Relaxed structures from a DFT study of F on Se's site in As2Se3 (P21/c)

They can include metastable forms and reference structures, such as a clean host or a free molecule. Learned potentials proposed many of the starting structures, and made any amorphous part.

A periodic cell (As24FSe35, charge -3), relaxed in r2SCAN+rVV10 with forces of up to 0.12 eV/Å left:
60
Lattice="0 9.9959 0 0.1042 0 12.0943 12.9675 0 0.0064" pbc="T T T"
As 3.716 6.782 0.129
As 7.916 6.777 0.108
As 12.339 6.785 0.119
Se 8.65 8.79 1.224
Se 0.093 8.67 1.397
Se 4.077 8.752 1.447
Se 2.003 1.934 1.507
Se 6.383 2.013 1.512
Se 10.646 2.029 1.487
Se 2.199 5.611 1.623
Se 10.726 5.8 1.694
Se 6.388 5.84 1.899
As 10.198 7.874 2.812
As 5.823 7.928 2.963
As 1.496 7.487 3.06
As 0.635 3.031 3.212
As 5.034 3.108 3.241
As 9.223 3.129 3.19
F 0.252 6.357 3.721
Se 12.922 0.951 4.232
Se 8.727 0.95 4.273
Se 4.487 0.889 4.367
Se 8.778 6.965 4.556
Se 4.514 6.975 4.739
Se 6.613 3.894 4.804
Se 10.817 3.896 4.834
Se 2.204 3.788 4.876
As 11.411 1.832 5.937
As 2.886 1.711 5.957
As 7.216 1.714 5.97
As 1.596 8.459 6.046
As 10.167 8.337 6.087
As 6.052 8.29 6.24
Se 2.202 6.446 7.103
Se 10.774 6.307 7.269
Se 6.64 6.171 7.401
Se 4.255 3.028 7.547
Se 12.887 3.03 7.512
Se 8.593 3.075 7.528
Se 8.553 9.294 7.559
Se 13.019 9.235 7.818
Se 4.576 9.125 7.982
As 12.431 7.122 8.817
As 3.833 7.007 8.864
As 8.156 6.986 9.024
As 11.521 1.963 9.237
As 7.192 2.081 9.235
As 2.875 1.955 9.253
Se 2.274 4.064 10.27
Se 10.949 4.072 10.268
Se 6.595 4.166 10.306
Se 2.429 8.006 10.611
Se 11.101 8.097 10.633
Se 6.687 8.051 10.671
Se 0.116 1.143 10.902
Se 4.418 1.174 10.945
Se 8.742 1.21 10.879
As 0.753 3.191 11.983
As 5.091 3.215 12.023
As 9.389 3.243 11.965
